{"formula": "C20H8N2S4", "sg": "P21, No. 4", "case": "at 6 GPa", "xc": "PET-OMAD-S+D3(BJ) (machine-learned potential)", "volume per atom [Å^3/atom]": 9.2, "measured": "C20H8N2S4 (P21) at ambient pressure: volume = 12.16 Å³/atom (298 K, diffraction)"}
{"formula": "elpasolite GaKCs2F6", "xc": "DFT (r2SCAN)", "volume per atom [Å^3/atom]": 18.1}
{"formula": "PbSnCs2Se6", "sg": "P1, No. 1", "case": "-1% biaxial strain in the (001) plane", "xc": "hybrid DFT (HSE06)", "remark": "doubtful: it relaxed to a cell whose proportions differ from the given one's by over 8%", "volume per atom [Å^3/atom]": 37.7}
{"formula": "Cd3SbCl3", "sg": "Pm-3m, No. 221", "xc": "SCAN", "volume per atom [Å^3/atom]": 25.8}
{"formula": "NiPtFe3Cr", "sg": "Pm, No. 6", "xc": "MACE-MPA-0 (machine-learned potential)", "volume per atom [Å^3/atom]": 12.5}
{"formula": "Fe7Mn", "sg": "I4/mmm, No. 139", "xc": "PET-OMat-S (machine-learned potential)", "volume per atom [Å^3/atom]": 11.3}
{"formula": "BaCa2Sn", "sg": "Cmcm", "xc": "AM05", "volume per atom [Å^3/atom]": 38.5}
{"formula": "InRh2Fe", "sg": "Pm-3m, No. 221", "xc": "PET-OMat-S (machine-learned potential)", "volume per atom [Å^3/atom]": 15.3}